Calculated properties

ReSSe [P-1] | HSE06@PBE | calculated energy band gap: 1.71 eV; vs experiment: ReSSe (alloy, P-1): optical gap = 1.39 eV (exciton peak in optical absorption)
antiperovskite Fe3GaN [Pm-3m], no spin | revPBE | calculated energy band gap: 0.00 eV